rock-salt ZnO (Fm-3m) (+1.6% biaxial strain in the (001) plane, other dimensions held) was studied in HSE06@PBE, where its computed smallest direct gap equals 3.483 eV. Measurements on unstrained ZnO (P63mc) find a band gap of 3.37 eV (powder, 10 K, photoluminescence).

Sr2ZrHfO6 (P4mm, No. 99) was studied in LDA, where its computed smallest direct gap equals 3.648 eV.

Within HSE06@PBE, TlGaSeTe (Fmmm, No. 69) (ε_[100] = +0.8%, uniaxial) is found to have a computed smallest direct gap of 0.654 eV.

Within HSE06@PBE, P2TeO8 (Pnnm, No. 58) (P21/c before relaxation) is found to have a computed smallest direct gap of 1.594 eV.

CdZnSSe (P3m1, No. 156) ((0001)-plane biaxial strain: -3%, cell clamped out of plane) was studied in GGA-PBE, where its computed smallest direct gap equals 0.648 eV. Measurements on Cd0.5Zn0.5S0.5Se0.5 (wurtzite, P63mc) find a band gap of 2.45 eV (film, 300 K, optical transmission).

BaSrHfZrO6 (F-43m, No. 216) ((001)-plane biaxial strain: +2%, cell clamped out of plane) was studied in LDA, where its computed smallest direct gap equals 3.100 eV.

KScZr2O6 (P4/mmm, No. 123) was studied in r²SCAN, where its computed smallest direct gap equals 2.355 eV.

sulvanite-type Cu3TaS4 was studied in GGA-PBEsol, where its computed smallest direct gap equals 2.318 eV.

diamond (C) (biaxially strained by -2% in the (001) plane) was studied in GW (G0W0 from PBE), where its computed smallest direct gap equals 7.327 eV. As measured, unstrained C (diamond, Fd-3m) has a smallest direct gap of 7.3 eV.

Within GGA-PBEsol, Bi2InGaO6 (P-3m1) (remark: doubtful: the gap is so narrow that the bands may be crossed or inverted) is found to have a computed smallest direct gap of 0.440 eV.

Y2ScAlO6 (Fm-3m) (at 20 GPa) was studied in PBE+U, where its computed smallest direct gap equals 2.705 eV.

Within GW (G0W0 from PBE), zincblende AlN is found to have a computed smallest direct gap of 5.591 eV. Measurements on AlN (F-43m) find a smallest direct gap of 5.93 eV (film, spectroscopic ellipsometry).

Within HSE03, 4H-GeC (P63mc) (started as P63mc (form 2)) is found to have a computed smallest direct gap of 4.011 eV.

LiSbSe2 (Cm, No. 8) ((001)-plane biaxial strain: +3%, cell clamped out of plane) was studied in B3LYP (remark: doubtful: the step to a band edge, which was taken from another method's bands, may not hold here), where its computed smallest direct gap equals 0.889 eV.

Al2GaNP2 (P3m1, No. 156) was studied in r²SCAN0, where its computed smallest direct gap equals 1.095 eV.

TiSiO4 (Cmmm, No. 65) (cell parameters taken from HfSiO4) was studied in PBE0, where its computed smallest direct gap equals 3.220 eV.

Within r²SCAN, Cs3Bi2Br9 (P-3m1, No. 164) is found to have a computed smallest direct gap of 2.884 eV. Measurements on it find a band gap of 2.5 eV.

MgSn2Zn3Se6 (P31m, No. 157) was studied in GGA-PBE, where its computed smallest direct gap equals 0.723 eV.

Within PW91, Cu4AgCl5 (Immm, No. 71) (remark: doubtful: it relaxed to a cell whose proportions differ from the given one's by over 8%) is found to have a computed smallest direct gap of 0.324 eV.

Al2NP (P-6m2, No. 187) was studied in HSE06, where its computed smallest direct gap equals 2.189 eV.

Within HSE06@PBE, NbOCl3 (P42/mnm) (at 1.5 GPa) is found to have a computed smallest direct gap of 4.087 eV.

InGa3Se2S2 (P3m1, No. 156) (ε_[1-100] = -3%, uniaxial) was studied in PBE0@PBE, where its computed smallest direct gap equals 2.631 eV.

Within HSEsol, Pb2Ta2O7 (Fd-3m, No. 227) (cell parameters taken from Cd2Ta2O7) is found to have a computed smallest direct gap of 2.368 eV.

wurtzite GaN (biaxially strained by +0.75% in the (0001) plane) was studied in GW (G0W0 from PBE), where its computed smallest direct gap equals 2.713 eV. Experiment gives unstrained GaN (P63mc) a band gap of 3.39 eV (bulk).

Within PBE+D3(BJ), AlBNAs (P-6m2, No. 187) (cell parameters taken from AlBNP) is found to have a computed smallest direct gap of 0.483 eV.

Within WC, LiCa2LuTi4O12 (I4/mmm, No. 139) (at a pressure of 4 GPa) is found to have a computed smallest direct gap of 2.016 eV.

InGaAl2N4 (Cm, No. 8) was studied in LDA, where its computed smallest direct gap equals 1.746 eV.

Within mBJ, Be2ZnCd3O6 (P1, No. 1) is found to have a computed smallest direct gap of 2.348 eV.

AlBN2 (P-62m, No. 189) was studied in HSE06@PBE, where its computed smallest direct gap equals 3.931 eV.

InAlO3 (R32) (+2.25% uniaxial strain along [1-100]) was studied in HSE06@PBE, where its computed smallest direct gap equals 4.347 eV.

Within PBEsol0, cubic SrTiO3 (Pm-3m) (at 4.5 GPa) is found to have a computed smallest direct gap of 4.352 eV. Measurements on SrTiO3 (cubic perovskite, Pm-3m) at ambient pressure find a smallest direct gap of 3.77 eV (single crystal, 300 K, spectroscopic ellipsometry).

Within RPBE, berlinite AlPO4 (P3221, No. 154) (at a pressure of 20 GPa) is found to have a computed smallest direct gap of 6.524 eV.